Calculated properties

Q: What does DFT-PBEsol give for tetragonal rutile SnO2 (+1.2% (110) biaxial strain)?
A: The lowest optical-branch frequency at the BZ center (negative for an imaginary mode) is 116.2 cm⁻¹.

Task: estimate the optB88-vdW result for monoclinic ordered Si0.5Sn0.5 (Cm) (under biaxial strain of +2% in the (100) plane, other dimensions fixed).
Answer: calculated electronic band gap 0.00 eV

Task: estimate the DFT-r2SCAN result for hexagonal Zr3C2 (P63/mmc).
Answer: mean density of states in a window of roughly ±0.2 eV centred on E_F 0.213 states/eV per atom

Q: What does PW91 give for rock-salt LaS (Fm-3m)?
A: The formation energy is -2.27 eV/atom.
In the lab, it shows a formation enthalpy of -109 kcal/mol (298 K).

Task: estimate the DFT-PBE result for trigonal LaGdO2S (P3m1) (uniaxially strained by -1.5% along [11-20]).
Answer: magnetic moment per atom 1.40 μ_B/atom

Task: estimate the DFT-r2SCAN result for SiGe (P21).
Answer: incompressibility 74 GPa

Task: estimate the DFT-PBEsol result for Sr3ZrTi2O9 (P4/mmm) (remark: without LO-TO splitting).
Answer: highest phonon wavenumber at q = 0 (without LO–TO splitting) 783 cm⁻¹

Task: estimate the DFT-PBEsol result for GeSi3O8 (C2/m) (+2% biaxial strain in the (100) plane, other dimensions held).
Answer: lowest optical-branch frequency at the BZ center (negative for an imaginary mode) 217.4 cm⁻¹, orientationally averaged electronic relative permittivity ε_r,∞ 3.778 and long-wavelength index of refraction (isotropic average) 1.944

Task: estimate the GW (G₀W₀@PBE) result for CdZnF4 (Cmmm) (-3% uniaxial strain along [100], other dimensions held).
Answer: calculated electronic band gap 6.15 eV

Q: What does MACE-MPA-0+D3(BJ) (machine-learned potential) give for ZrTiO4 (I-4m2) (-2% biaxial strain in the (001) plane) (remark: without LO-TO splitting)?
A: The highest phonon wavenumber at q = 0 (without LO–TO splitting) is 663 cm⁻¹.
Experiment gives unstrained ZrTiO4 (alloy, Pbcn) a highest zone-centre phonon of 799 cm⁻¹ (Raman spectroscopy).

Task: estimate the PET-OMAD-S (machine-learned potential) result for monoclinic ordered Ta0.5Nb0.5W (C2/m) (ordered, space group C2/m, 67% unlike pairs).
Answer: arithmetic mean of the Voigt and Reuss shear moduli 69.05 GPa, modulus of elasticity (Hill average) 187.7 GPa, highest phonon frequency at q = 0 for the cell used in the calculation 230.2 cm⁻¹, energy per atom referenced to the P2/m atomic arrangement -7.013 meV atom⁻¹, Poisson's ratio from the Hill-averaged bulk and shear moduli 0.359 and isotropic aggregate V_P 4.417 km/s

Q: What does DFT-PBEsol give for L12 Fe3Ge?
A: The mean density of states in a window of roughly ±0.2 eV centred on E_F is 0.750 states/eV per atom, the mean carrier speed at the Fermi energy is 2.438 10⁵ m/s, the spin polarisation of the electronic states near the Fermi level is -62.51 %, the arithmetic mean of the Voigt and Reuss shear moduli is 74.96 GPa, the modulus of elasticity (Hill average) is 201.1 GPa and the C11 is 261.6 GPa.

Q: What does SCAN give for tetragonal HfNbN2 (P4/mmm)?
A: The calculated electronic band gap is 0.00 eV.

Q: What does DFT-PBE give for tetragonal Ba3HfSn2O9 (P4/mmm)?
A: The CBM effective mass is 0.23 m0.

Q: What does DFT-HSE06 give for orthorhombic ordered PbS0.25Se0.25Te0.5 (Pmm2) (+1.6% (001) biaxial strain) (remark: doubtful: the step to a band edge, which was taken from another method's bands, may not hold here)?
A: The calculated direct band gap is 1.063 eV.

Q: What does DFT (LDA) give for hexagonal FeNbSe4 (P-6m2)?
A: The mean density of states in a window of roughly ±0.2 eV centred on E_F is 0.726 states/eV per atom, the spin polarisation of the electronic states near the Fermi level is -13.82 % and the max. atomic spin moment m_s is 1.637 μB.

Q: What does PBE+D3 give for tetragonal PbGeC2 (P-4m2) (uniaxially strained by +2% along [110], zero transverse strain)?
A: The ΔE vs. the undeformed cell is 4.005 meV atom⁻¹ and the σ_uniaxial (tensile > 0) is 4.231 GPa.

Q: What does DFT-r2SCAN give for Li5InP (P4/mmm) (remark: doubtful: it includes the strain energy of another functional's geometry)?
A: The formation energy is -0.46 eV/atom.

Q: What does PET-MAD-S 1.6 (machine-learned potential) give for B2 RhAl (Pm-3m) (at 10 GPa)?
A: The cell volume per atom is 12.6 Å³/atom.

Q: What does DFT-PBEsol give for YScTa2O8 (P2) (+1.5% biaxial strain in the (001) plane, other dimensions held) (remark: doubtful)?
A: The CBM effective mass is 2.62 m0.

Task: estimate the DFT-PBE result for NbW (R-3m).
Answer: mean density of states in a window of roughly ±0.2 eV centred on E_F 1.162 states/eV per atom and energy relative to the Cmmm phase 460.0 meV atom⁻¹

Task: estimate the DFT-PBE result for orthorhombic CoTaC2 (Pnma).
Answer: magnetic moment per atom 0.00 μ_B/atom

Task: estimate the DFT-r2SCAN result for monoclinic CsLuC2O6 (C2/c) (uniaxially strained by -1% along [100]) (remark: doubtful).
Answer: hole conductivity effective mass (directional harmonic mean) 2.942 m0

Q: What does DFT-PBE give for orthorhombic Tl2Ag2SnS4 (Ibam)?
A: The cell volume per atom is 26.6 Å³/atom.